crystal & symmetry & case & theory & remark & average volume per atom [Å³ per atom] & experimental value \\
\hline
orthorhombic ordered Zr$_{0.5}$Ti$_{0.5}$Si & No. 65 & - & vdW-DF-cx & - & 16 & - \\
ZrTiSe4 & P-4m2 & - & SevenNet-l3i5 (machine-learned potential) & - & 23 & ZrTiSe4 (P2/m): volume = 23.13 Å³/atom (diffraction) \\
monoclinic MgMnSeTe & No. 6 & under uniaxial strain of +2% in the [001] direction & PBEsol & - & 22 & - \\
orthorhombic GeS & No. 62 & +3.6% isotropic strain within the (100) plane & rev-vdW-DF2 & - & 22 & unstrained GeS (Pnma): volume = 20.48 Å³/atom (diffraction) \\
hexagonal AuCuV$_2$Se$_4$ & No. 187 & 5 GPa & SevenNet-l3i5 (machine-learned potential) & - & 18 & - \\
cubic Ag1 Br6 K2 W1 & Fm-3m, #225 & at a pressure of 1 GPa & vdW-DF-C09 & - & 28 & - \\
rhombohedral LuAu$_3$Al$_7$ & No. 167 & - & PET-OMat-S (machine-learned potential) & - & 18 & volume = 17.52 Å³/atom (diffraction) \\
trigonal MoReSn$_2$S$_8$ & No. 156 & under uniaxial strain of +2.4% in the [11$\bar{2}$0] direction & PBE+D3(BJ) & - & 20 & - \\
hexagonal ordered MnS$_{0.5}$Te$_{0.25}$Se$_{0.25}$ & No. 187 & - & MACE-MPA-0 (machine-learned potential) & not the ground state & 19 & - \\
cubic perovskite SrHfO$_3$ & - & - & rSCAN & - & 14 & - \\
half-Heusler ScNiSb & - & - & PET-OMat-S (machine-learned potential) & - & 19 & - \\
orthorhombic RbLaCuO$_3$ & No. 44 & 2 GPa & PW91 & - & 16 & - \\